Calculated properties

When cadmium pyrotantalate (Cd$_2$Ta$_2$O$_7$) (#227) ((110) in-plane biaxial strain of +4.5%) is calculated with DFT-PBEsol, the average volume per atom is 14 Å^3/atom. Experimentally, unstrained Cd2Ta2O7 (Fd-3m) has a volume of 12.71 Å³/atom (diffraction).

We ran DFT-PBEsol on a sheet of ZrSeTe (-3% biaxial strain in its plane) and found that its density of states within about 0.2 eV of the Fermi energy is 0.344 states/eV per atom, its E$_{strain}$ is 12.56 meV per atom and its mean normal membrane stress (tension positive) is -1.799 N/m.

When VNb (#11) is calculated with DFT-PBE, the density of states within about 0.2 eV of the Fermi energy is 1.641 states/eV per atom and the mean Fermi speed is 3.055 10⁵ m/s.

We ran DFT-PBEsol on cubic argentous oxide (#224) and found that its unit-cell parameter a is 4.704 Å, its crystal density is 7.396 g/cc and its average distance from each atom to its closest neighbor is 2.037 Å. Experimentally, it has a = 4.74 Å (C3 (cuprite type), diffraction) and a density of 7.14 g/cm³ (cubic, 289.65 K).

We ran DFT-PBE on Tb$_2$Mn$_3$Zn$_9$ (#63) and found that its unit-cell parameter a is 13.00 Å, its unit-cell edge length b is 7.872 Å and its unit-cell edge length c is 9.285 Å.

When Ti$_2$NbTaSi$_4$ (#47) ((010) in-plane biaxial strain of -0.8%) is calculated with PET-OMAD-S (machine-learned potential), the average volume per atom is 15 Å^3/atom.

When LiAg$_3$H$_4$F$_8$ (#166) (pressurized to 1.5 GPa) is calculated with DFT-PBEsol, the CBM effective mass is 0.59 m_0.

We ran DFT-PBE on GeZn$_4$O$_5$ (#160) and found that its crystal density is 5.232 g/cc, its average distance from each atom to its closest neighbor is 2.017 Å, its unit-cell parameter a is 3.293 Å, its unit-cell edge length c is 42.00 Å and its average nearest-neighbor distance at the 4-coordinate Ge site is 2.219 Å.

When Co$_2$NCl (#156) is calculated with DFT (r2SCAN), the calculated VBM–CBM gap is 0.0 eV.

We ran DFT (r2SCAN) on titanium mononitride (TiN) and found that its density of states within about 0.2 eV of the Fermi energy is 0.407 states/eV per atom and its mean Fermi speed is 7.348 10⁵ m/s.

We ran DFT-PBEsol on CsCl-type ruthenium monosilicide (-3% [001] uniaxial strain) and found that its E$_{strain}$ is 17.52 meV per atom and its uniaxial stress (tension positive) is -15.11 GPa.

We ran B3LYP on Sc$_2$InAl$_2$N$_5$ (#160) and found that its calculated min. direct gap is 3.328 eV.

We ran DFT (r2SCAN) on ordered Si$_{0.5}$Ge$_{0.5}$ (#11) ((001) in-plane biaxial strain of -1%) (remark: without LO-TO splitting) and found that its highest phonon wavenumber at q = 0 (without LO–TO splitting) is 499 1/cm. In the lab, Si0.5Ge0.5 (diamond-type random alloy, Fd-3m) shows a highest zone-centre phonon of 490 cm⁻¹ (film, 300 K, Raman scattering).

When dimanganese phosphide (Mn$_2$P) (#189) (ferromagnetic configuration) is calculated with AM05, the calculated VBM–CBM gap is 0.0 eV. When Mn2P (P-62m) is measured, the band gap is 0 eV (a metal, no gap).

We ran DFT-PBEsol on α-GeTe (R3m) (+3% biaxial strain in the (0001) plane) and found that its E$_{strain}$ is 13.63 meV per atom and its average of the two in-plane principal stresses (tension taken as positive) is 2.735 GPa.

We ran MACE-MPA-0 (machine-learned potential) on TiRh2Al (P4/mmm) and found that its lowest optical-branch frequency at the BZ center (negative for an imaginary mode) is 103.2 1/cm.